DFT results

[HSE06] anti-ThCr2Si2-type La2BiO2, silver substitutional on bismuth, 1 in 5: average DOS within approximately ±0.4 eV of the Fermi level = 0.177 states/eV per atom
[rMS-RPBEl] TiCl3 (#15): calculated max. energy gap near EF = 2.034 eV, calculated highest occupied to lowest unoccupied eigenvalue gap = 0.222 eV
[AM05] SrMg2Sn4 (#2), germanium substitutional on tin (site 4 of 4), 1 in 16 (remark: doubtful: it includes the strain energy of another functional's geometry): energy of substitution = 0.05 eV
[vdW-DF2] (001)-oriented SrY2Ni4Ga2 surface (#12), 7.8 Å film (remark: doubtful: it includes the strain energy of another functional's geometry): surface energy γ = 1.13 J/m2
[PBEsol] BaPdCl4 (Pbcn), Sb substituting for Pd, 1 in 4: calculated max. energy gap near EF = 0.830 eV, calculated highest occupied to lowest unoccupied eigenvalue gap = 0.474 eV
[LDA] (11-20)-oriented Y2C electride surface (#166), 10.7 Å film: workfunction = 2.93 eV; vs expt.: Y2C (R-3m): work function = 2.9 eV (polycrystal, photoelectron spectroscopy)
[rev-vdW-DF2] MgScPd4Sn2 (#166), neutral tin monovacancy, 32-atom cell: average DOS within approximately ±0.4 eV of the Fermi level = 0.436 states/eV per atom
[MACE-MPA-0 (machine-learned potential)] MgLa2SiO6 (#87): volume per atom = 11.3 A^3/atom
[r2SCAN] CaV2O5 (#11): largest local spin magnetic moment μ_spin = 0.768 μ_B
[r2SCAN] Mg2IrSi2 (#127), neutral iridium monovacancy, 40-atom cell: average DOS within approximately ±0.4 eV of the Fermi level = 0.192 states/eV per atom
[rev-vdW-DF2] Sb2TeSe4 (#12): hole eff. mass (directional harmonic avg.) = 0.236 mₑ, shear modulus (VRH average) = 10.54 GPa, Hill Young's modulus EH = 25.38 GPa, maximum phonon frequency at Γ (simulation cell) = 216.9 1/cm, VRH Poisson's ratio = 0.204
[PBEsol] cubic ReO3: calculated energy gap = 0.00 eV; vs expt.: band gap = 0 eV (metallic, no gap)
[EV93] K2TaNbO6 (Imm2): calculated energy gap = 2.39 eV; vs expt.: KTa0.5Nb0.5O3 (alloy): band gap = 3.6 eV
[r2SCAN] GaAlNP (#26): volume per atom = 15.1 A^3/atom
[HSE03] Mo3VTe8 (#25), bismuth substitutional on tellurium (site 2 of 4), 1 in 16 (remark: doubtful): M_tot per cell = 1.55 μ_B, largest local spin magnetic moment μ_spin = 1.750 μ_B
[r2SCAN+D4] In3BN4 (#186): formation energy from the elements = -0.21 eV atom⁻¹